DFT results

scandium orthoaluminate (P21/m, monoclinic)
functional: PBEsol
remark: without LO-TO splitting
ω_max(Γ): 793 cm⁻¹

Sr2MnSnO6 (I4/m, tetragonal)
functional: r2SCAN
remark: without LO-TO splitting
ω_max(Γ): 785 cm⁻¹

cubic cadmium(II) selenide (F-43m, cubic)
functional: LDA
remark: without LO-TO splitting
ω_max(Γ): 177 cm⁻¹
observed: zone-centre TO phonon 169 cm⁻¹ (zincblende, 300 K)

MgHgGe2As4 (I-4)
functional: PET-OMAD-S (machine-learned potential)
remark: without LO-TO splitting
ω_max(Γ): 289 cm⁻¹

CsZnAs (C2/m, monoclinic), at 4 gigapascals
functional: r2SCAN
remark: without LO-TO splitting
ω_max(Γ): 285 cm⁻¹

Heusler-type trimanganese silicide, -1.2% [001] uniaxial strain
functional: r2SCAN
remark: doubtful; without LO-TO splitting
ω_max(Γ): 383 cm⁻¹

BaN6 (Fddd)
functional: LDA
remark: doubtful: it relaxed to a cell whose proportions differ from the given one's by over 8%; without LO-TO splitting
ω_max(Γ): 2169 cm⁻¹

Mo2Ru3Ni (P-6m2, hexagonal), under +6.75% shear between [11-20] and [1-100]
functional: SevenNet-l3i5 (machine-learned potential)
remark: without LO-TO splitting
ω_max(Γ): 240 cm⁻¹

TiSe (P63/mmc), +1% uniaxial strain along [0001]
functional: r2SCAN
remark: without LO-TO splitting
ω_max(Γ): 260 cm⁻¹

CrB-type yttrium monosilicide (Cmcm, orthorhombic)
functional: HSE06
remark: without LO-TO splitting
ω_max(Γ): 347 cm⁻¹

krypton (Pm-3n, cubic), at 1.5 gigapascals
functional: rVV10
remark: without LO-TO splitting
ω_max(Γ): 134 cm⁻¹

IrPt (Pmma, orthorhombic)
functional: HSE06
remark: without LO-TO splitting
ω_max(Γ): 192 cm⁻¹

Sr2AsBr (R-3m, rhombohedral), (0001) in-plane biaxial strain of +3.6%
functional: PBEsol
remark: without LO-TO splitting
ω_max(Γ): 144 cm⁻¹

TlVOBr3Cl (P1, triclinic)
functional: r²SCAN+rVV10
remark: without LO-TO splitting
ω_max(Γ): 931 cm⁻¹

B2 RuAl (Pm-3m)
functional: PET-OMAD-S (machine-learned potential)
remark: without LO-TO splitting
ω_max(Γ): 317 cm⁻¹

Mg2Ga3AlO8 (R3m, rhombohedral), (0001) in-plane biaxial strain of -2.25%
functional: r2SCAN
remark: without LO-TO splitting
ω_max(Γ): 767 cm⁻¹

PbSn4S5 (R-3m, rhombohedral)
functional: BEEF-vdW
remark: without LO-TO splitting
ω_max(Γ): 223 cm⁻¹

FeNi3Al4 (P4/mmm)
functional: PBEsol
remark: without LO-TO splitting
ω_max(Γ): 371 cm⁻¹

Mg3Pt2Au (P4/mmm), +0.75% biaxial strain in the (110) plane
functional: r2SCAN
remark: without LO-TO splitting
ω_max(Γ): 313 cm⁻¹

cubic perovskite cesium magnesium trichloride
functional: SevenNet-0 (machine-learned potential)
remark: without LO-TO splitting
ω_max(Γ): 193 cm⁻¹

ZnPb3S3Se (R3m), on the lattice of SnPb3S3Se
functional: r2SCAN
remark: doubtful: a control may not isolate what it is meant to, or may not be quite as described; without LO-TO splitting
ω_max(Γ): 231 cm⁻¹

1T-palladium diselenide (P-3m1, trigonal), under +0.75% shear between [0001] and [1-100]
functional: HISS
remark: without LO-TO splitting
ω_max(Γ): 265 cm⁻¹
observed: unstrained PdSe2 (orthorhombic puckered pentagonal layered, Pbca): highest zone-centre phonon 271.5 cm⁻¹ (300 K, Raman)

AgInTe2 (I-42d), +2.25% uniaxial strain along [110]
functional: r2SCAN
remark: without LO-TO splitting
ω_max(Γ): 163 cm⁻¹
observed: unstrained AgInTe2 (I-42d): highest zone-centre phonon 168 cm⁻¹ (far-infrared reflectivity)

PtAu3 (P4/mmm, tetragonal), in the NiAu3 lattice
functional: MACE-MPA-0 (machine-learned potential)
remark: without LO-TO splitting
ω_max(Γ): 181 cm⁻¹

chalcopyrite copper aluminium diselenide, +0.75% [110] uniaxial strain
functional: LC-ωPBE
remark: without LO-TO splitting
ω_max(Γ): 391 cm⁻¹

MnP-type PtGe (Pnma), -3% biaxial strain in the (001) plane
functional: PBEsol
remark: without LO-TO splitting
ω_max(Γ): 262 cm⁻¹

Pb3Ge5 (Amm2, orthorhombic), (010) in-plane biaxial strain of +2.25%
functional: r2SCAN
remark: without LO-TO splitting
ω_max(Γ): 235 cm⁻¹

tantalum monophosphide (I41md, tetragonal), -1.6% [110] uniaxial strain
functional: SG4
remark: without LO-TO splitting
ω_max(Γ): 413 cm⁻¹
observed: unstrained TaP (non-centrosymmetric body-centred tetragonal (NbAs type), I41md): highest zone-centre phonon 410.9 cm⁻¹ (single crystal, 300 K, polarized micro-Raman)

cadmium silicon diphosphide chalcopyrite
functional: PBEsol
remark: without LO-TO splitting
ω_max(Γ): 476 cm⁻¹

Pt2CuAl3 (P-3m1, trigonal)
functional: PET-OMat-S (machine-learned potential)
remark: without LO-TO splitting
ω_max(Γ): 280 cm⁻¹

ZrPt4Sn (F-43m, cubic)
functional: PBEsol
remark: without LO-TO splitting
ω_max(Γ): 270 cm⁻¹

Sn3SiGe4 (Amm2, orthorhombic)
functional: rev-vdW-DF2
remark: without LO-TO splitting
ω_max(Γ): 315 cm⁻¹